Simulation summary

Crystal & Space group & System & Functional & Remark & Result & experiment \\
\hline
rhombohedral YInGa$_{2}$O$_{6}$ & R3 & - & MACE-MPA-0 (machine-learned potential) & - & G$_{VRH}$ 62.27 GPa; Young's modulus E in the Hill approximation 162.4 GPa; second-order elastic constant C$_{11}$ 270.3 GPa; second-order elastic constant C$_{12}$ 136.5 GPa; second-order elastic constant C$_{13}$ 76.92 GPa; second-order elastic constant C$_{33}$ 174.9 GPa & - \\
trigonal InGaAsSb & P3m1 & using the InAlAsSb cell parameters & DFT (PBE) & doubtful & G$_{VRH}$ 24.88 GPa; Young's modulus E in the Hill approximation 63.30 GPa; second-order elastic constant C$_{11}$ 80.95 GPa; second-order elastic constant C$_{12}$ 35.00 GPa; second-order elastic constant C$_{13}$ 20.95 GPa; second-order elastic constant C$_{33}$ 101.3 GPa & - \\
cubic elemental erbium & Fm-3m & - & PET-OMat-S (machine-learned potential) & - & G$_{VRH}$ 18.58 GPa; Young's modulus E in the Hill approximation 47.99 GPa; second-order elastic constant C$_{11}$ 51.68 GPa; second-order elastic constant C$_{12}$ 31.66 GPa; second-order elastic constant C$_{44}$ 28.09 GPa & Er (P63/mmc): shear modulus 29.62 GPa (298 K, average of experimental values); Er (hcp, P63/mmc): Young's modulus 69.9 GPa (298 K) \\
hexagonal LuCdGe & P6$_{3}$mc & - & PET-MAD-S 1.6 (machine-learned potential) & - & G$_{VRH}$ 30.21 GPa; Young's modulus E in the Hill approximation 80.03 GPa; second-order elastic constant C$_{11}$ 112.8 GPa; second-order elastic constant C$_{12}$ 79.93 GPa; second-order elastic constant C$_{13}$ 49.41 GPa; second-order elastic constant C$_{33}$ 106.7 GPa & - \\
hexagonal TaMoB$_{4}$ & P-6m2 & - & PET-OMat-S (machine-learned potential) & - & G$_{VRH}$ 202.9 GPa; Young's modulus E in the Hill approximation 492.6 GPa; second-order elastic constant C$_{11}$ 532.3 GPa; second-order elastic constant C$_{12}$ 112.5 GPa; second-order elastic constant C$_{13}$ 189.0 GPa; second-order elastic constant C$_{33}$ 540.5 GPa & - \\
tetragonal CuMn$_{2}$InTe$_{4}$ & I-42m & - & MACE-MPA-0 (machine-learned potential) & - & G$_{VRH}$ 14.63 GPa; Young's modulus E in the Hill approximation 39.14 GPa; ν$_{H}$ 0.338; longitudinal wave velocity of the polycrystalline aggregate 3.392 km/s; isotropic aggregate V$_{S}$ 1.679 km/s; Debye temperature from elastic wave velocities 176.8 K & - \\
Cd3Zn2S4Se & R3m & - & PET-OMat-S (machine-learned potential) & - & G$_{VRH}$ 20.97 GPa; Young's modulus E in the Hill approximation 55.79 GPa; second-order elastic constant C$_{11}$ 83.99 GPa; second-order elastic constant C$_{12}$ 38.09 GPa; second-order elastic constant C$_{13}$ 36.58 GPa; second-order elastic constant C$_{33}$ 105.0 GPa & - \\
trigonal Ga$_{4}$Te$_{2}$SeS & P3m1 & - & SevenNet-0+D3(BJ) (machine-learned potential) & - & G$_{VRH}$ 11.27 GPa; Young's modulus E in the Hill approximation 29.47 GPa; second-order elastic constant C$_{11}$ 55.16 GPa; second-order elastic constant C$_{12}$ 25.57 GPa; second-order elastic constant C$_{13}$ 12.69 GPa; second-order elastic constant C$_{33}$ 31.66 GPa & - \\
rhombohedral ScBiAl$_{2}$O$_{6}$ & R3 & - & MACE-MPA-0 (machine-learned potential) & - & G$_{VRH}$ 86.04 GPa; Young's modulus E in the Hill approximation 216.3 GPa; second-order elastic constant C$_{11}$ 320.6 GPa; second-order elastic constant C$_{12}$ 135.0 GPa; second-order elastic constant C$_{13}$ 66.18 GPa; second-order elastic constant C$_{33}$ 211.4 GPa & - \\
monoclinic Nb$_{3}$VB$_{4}$ & Pm & - & PET-OMat-S (machine-learned potential) & - & G$_{VRH}$ 191.9 GPa; Young's modulus E in the Hill approximation 462.3 GPa; ν$_{H}$ 0.204; longitudinal wave velocity of the polycrystalline aggregate 8.578 km/s; isotropic aggregate V$_{S}$ 5.230 km/s; Debye temperature from elastic wave velocities 772.6 K & - \\
Mg2TiGeO6 & R3 & - & MACE-MPA-0 (machine-learned potential) & - & G$_{VRH}$ 82.47 GPa; Young's modulus E in the Hill approximation 210.5 GPa; second-order elastic constant C$_{11}$ 281.0 GPa; second-order elastic constant C$_{12}$ 118.6 GPa; second-order elastic constant C$_{13}$ 83.08 GPa; second-order elastic constant C$_{33}$ 282.0 GPa & - \\
tetragonal Fe$_{6}$CoPt & P4/mmm & - & EAM (force field) & - & G$_{VRH}$ 85.35 GPa; Young's modulus E in the Hill approximation 225.4 GPa; second-order elastic constant C$_{11}$ 363.2 GPa; second-order elastic constant C$_{12}$ 96.57 GPa; second-order elastic constant C$_{13}$ 178.0 GPa; second-order elastic constant C$_{33}$ 257.0 GPa & - \\
face-centered cubic wolfram & - & - & EAM (force field) & doubtful: the cell is unstable against strain in DFT & G$_{VRH}$ 69.47 GPa; Young's modulus E in the Hill approximation 183.0 GPa; second-order elastic constant C$_{11}$ 219.7 GPa; second-order elastic constant C$_{12}$ 140.4 GPa; second-order elastic constant C$_{44}$ 101.1 GPa & W (Im-3m): shear modulus 150 GPa (soft), Young's modulus 411 GPa (fiber) \\
zinc-blende gallium(III) antimonide & - & - & PET-OMAD-S (machine-learned potential) & - & G$_{VRH}$ 26.07 GPa; Young's modulus E in the Hill approximation 66.22 GPa; E − E$_{WZ}$ -3.36 meV atom⁻¹ & shear modulus 35.4 GPa (zincblende, isotropic polycrystal average), Young's modulus 76 GPa (cubic, 298 K) \\
tetragonal Pb$_{2}$SnTiO$_{6}$ & P4mm & - & DFT (PBE) & - & G$_{VRH}$ 29.72 GPa; Young's modulus E in the Hill approximation 78.20 GPa; second-order elastic constant C$_{11}$ 174.9 GPa; second-order elastic constant C$_{12}$ 92.15 GPa; second-order elastic constant C$_{13}$ 53.26 GPa; second-order elastic constant C$_{33}$ 52.41 GPa & - \\
cubic Ta$_{3}$VC$_{4}$ & Pm-3m & - & SevenNet-0 (machine-learned potential) & - & G$_{VRH}$ 122.5 GPa; Young's modulus E in the Hill approximation 327.7 GPa; second-order elastic constant C$_{11}$ 618.8 GPa; second-order elastic constant C$_{12}$ 194.2 GPa; second-order elastic constant C$_{44}$ 83.37 GPa; ν$_{H}$ 0.337 & - \\
orthorhombic TaNb$_{3}$P$_{4}$ & Pmm2 & - & MACE-MPA-0+D3(BJ) (machine-learned potential) & - & G$_{VRH}$ 128.7 GPa; Young's modulus E in the Hill approximation 332.1 GPa; ν$_{H}$ 0.290; longitudinal wave velocity of the polycrystalline aggregate 7.355 km/s; isotropic aggregate V$_{S}$ 3.999 km/s; Debye temperature from elastic wave velocities 538.0 K & - \\
Mg5S2Se2Te & I-4m2 & - & PET-OMat-S (machine-learned potential) & - & G$_{VRH}$ 15.45 GPa; Young's modulus E in the Hill approximation 41.60 GPa; second-order elastic constant C$_{11}$ 71.91 GPa; second-order elastic constant C$_{12}$ 26.23 GPa; second-order elastic constant C$_{13}$ 39.67 GPa; second-order elastic constant C$_{33}$ 52.68 GPa & - \\
monoclinic SnSi$_{2}$O$_{6}$ & C2 & - & DFT (PBE) & - & G$_{VRH}$ 24.39 GPa; Young's modulus E in the Hill approximation 57.23 GPa & - \\
Mg2AuCu3 & R-3m & - & EAM (force field) & - & G$_{VRH}$ 32.53 GPa; Young's modulus E in the Hill approximation 88.20 GPa; second-order elastic constant C$_{11}$ 135.9 GPa; second-order elastic constant C$_{12}$ 75.01 GPa; second-order elastic constant C$_{13}$ 83.23 GPa; second-order elastic constant C$_{33}$ 172.4 GPa & - \\
pyrite-type tin(IV) oxide & - & - & rigid-ion Morse (force field) & - & G$_{VRH}$ 129.2 GPa; Young's modulus E in the Hill approximation 326.4 GPa; energy relative to the rutile phase 131.0 meV atom⁻¹; ν$_{H}$ 0.263; longitudinal wave velocity of the polycrystalline aggregate 7.319 km/s; isotropic aggregate V$_{S}$ 4.148 km/s & SnO2 (P42/mnm): Young's modulus 263 GPa (298 K), Poisson's ratio 0.29 (single crystal, Voigt-Reuss-Hill average of ultrasonic elastic constants), longitudinal speed of sound 7.05 km/s, transverse speed of sound 3.81 km/s; SnO2 (rutile, P42/mnm): shear modulus 101.8 GPa \\
trigonal platinum disulphide & P-3m1 & - & PBE+D3(BJ) & - & G$_{VRH}$ 49.33 GPa; Young's modulus E in the Hill approximation 116.7 GPa; second-order elastic constant C$_{11}$ 231.2 GPa; second-order elastic constant C$_{12}$ 65.08 GPa; second-order elastic constant C$_{13}$ 31.69 GPa; second-order elastic constant C$_{33}$ 38.75 GPa & - \\
Mg3ZnO4 & Pm-3m & - & PET-OMAD-S (machine-learned potential) & - & G$_{VRH}$ 113.5 GPa; Young's modulus E in the Hill approximation 279.3 GPa; second-order elastic constant C$_{11}$ 289.0 GPa; second-order elastic constant C$_{12}$ 114.6 GPa; second-order elastic constant C$_{44}$ 135.3 GPa & - \\
trigonal GaB$_{2}$Al$_{3}$Sb$_{6}$ & P31m & - & PET-OMat-S (machine-learned potential) & - & G$_{VRH}$ 32.77 GPa; Young's modulus E in the Hill approximation 82.27 GPa; second-order elastic constant C$_{11}$ 97.26 GPa; second-order elastic constant C$_{12}$ 33.78 GPa; second-order elastic constant C$_{13}$ 29.37 GPa; second-order elastic constant C$_{33}$ 127.2 GPa & - \\
cubic distrontium silicide & Fm-3m & using the Ca$_{2}$Si cell parameters & BLYP+D3(BJ) & - & G$_{VRH}$ 13.73 GPa; Young's modulus E in the Hill approximation 38.46 GPa; second-order elastic constant C$_{11}$ 95.18 GPa; second-order elastic constant C$_{12}$ 48.57 GPa; second-order elastic constant C$_{44}$ 9.50 GPa & - \\
trigonal Mg$_{3}$CdZn$_{2}$O$_{6}$ & P3m1 & - & MACE-MPA-0+D3(BJ) (machine-learned potential) & - & G$_{VRH}$ 37.06 GPa; Young's modulus E in the Hill approximation 100.7 GPa; second-order elastic constant C$_{11}$ 174.3 GPa; second-order elastic constant C$_{12}$ 101.0 GPa; second-order elastic constant C$_{13}$ 79.90 GPa; second-order elastic constant C$_{33}$ 201.6 GPa & - \\
tetragonal IrAl$_{2}$ & P4/mmm & - & MACE-MPA-0 (machine-learned potential) & - & G$_{VRH}$ 75.35 GPa; Young's modulus E in the Hill approximation 195.7 GPa; second-order elastic constant C$_{11}$ 308.2 GPa; second-order elastic constant C$_{12}$ 71.91 GPa; second-order elastic constant C$_{13}$ 79.69 GPa; second-order elastic constant C$_{33}$ 389.0 GPa & - \\
rhombohedral ScBi$_{2}$FeO$_{6}$ & R3 & - & SevenNet-0 (machine-learned potential) & - & G$_{VRH}$ 39.58 GPa; Young's modulus E in the Hill approximation 101.8 GPa; second-order elastic constant C$_{11}$ 161.5 GPa; second-order elastic constant C$_{12}$ 79.01 GPa; second-order elastic constant C$_{13}$ 36.47 GPa; second-order elastic constant C$_{33}$ 113.4 GPa & - \\
rock-salt boron nitride & - & - & vdW-DF-cx & - & G$_{VRH}$ 343.2 GPa; Young's modulus E in the Hill approximation 790.2 GPa; ΔE relative to P-6m2 1570 meV atom⁻¹; ν$_{H}$ 0.151 & BN (cubic, F-43m): shear modulus 405 GPa (polycrystal, 298 K), Poisson's ratio 0.121 (298 K, isotropic aggregate average from single-crystal elastic constants); BN (phase not stated): Young's modulus 82.7 GPa (ceramic, 294 K, 0 to 5% porosity) \\
wurtzite GaN & P63mc & - & r2SCAN+D3(BJ) & - & G$_{VRH}$ 115.3 GPa; Young's modulus E in the Hill approximation 290.4 GPa; second-order elastic constant C$_{11}$ 373.2 GPa; second-order elastic constant C$_{12}$ 136.9 GPa; second-order elastic constant C$_{13}$ 102.5 GPa & shear modulus 120 GPa (isotropic average), Young's modulus 294 GPa, C11 374 GPa (wurtzite), C12 145 GPa (298 K), C13 106 GPa (wurtzite) \\
Hf4ZrCN4 & R3m & - & PET-MAD-S 1.6 (machine-learned potential) & - & G$_{VRH}$ 142.1 GPa; Young's modulus E in the Hill approximation 350.8 GPa; second-order elastic constant C$_{11}$ 401.1 GPa; second-order elastic constant C$_{12}$ 113.8 GPa; second-order elastic constant C$_{13}$ 148.0 GPa; second-order elastic constant C$_{33}$ 360.9 GPa & - \\
trigonal InGaAlAs$_{3}$ & P3m1 & - & optB88-vdW & - & G$_{VRH}$ 32.62 GPa; Young's modulus E in the Hill approximation 82.08 GPa; second-order elastic constant C$_{11}$ 103.6 GPa; second-order elastic constant C$_{12}$ 35.56 GPa; second-order elastic constant C$_{13}$ 27.80 GPa; second-order elastic constant C$_{33}$ 119.9 GPa & - \\